HSE06 hybrid DFT gives Rh2Cu5 (space group C2/c) (remark: doubtful: it includes the strain energy of another functional's geometry) an energy of formation of 0.06 eV per atom.
r2SCAN meta-GGA gives Zr substituting for La in Ba2LaTaO6 (space group R-3) (1 in 4) a substitution energy of 0.92 eV.
MS2 predicts that Zr2NbVO8F2 (space group Cm) (remark: doubtful: it includes the strain energy of another functional's geometry) has an energy of formation of -3.00 eV per atom.
r2SCAN meta-GGA gives a neutral La-on-Al antisite in LaCuAlSi2 (space group I-4m2) (25-atom cell, from the pure elements) a defect formation energy of 1.75 eV.
HSE06 hybrid DFT gives orthorhombic Ba3SrPd2Ag6Ga8 (space group Fmm2) a volume of 23.1 Å³ per atom.
DFT (PBEsol) gives tetragonal samarium chromate(V) (SmCrO4) (space group I41/amd) a volume of 13.9 Å³ per atom. Experiment gives it a volume of 13.88 Å³/atom (diffraction).
r2SCAN meta-GGA predicts that a Cd substitutional on Au (Cd_Au) in tetragonal BaAuSn3 (space group I4mm) (1 in every 5 substituted) has a lattice constant a of 5.106 Å, a lattice constant c of 11.17 Å, a mean distance from the doped site to its 5 nearest neighbours of 2.910 Å and a change in volume per atom of 1.679 %.
DFT-LDA predicts that AgGaP2SeS5 (space group P1) (remark: doubtful: it includes the strain energy of another functional's geometry) has an energy of mixing from AgGaP2S6 and AgGaP2Se6 in the C2 structure of 1.287 meV/atom.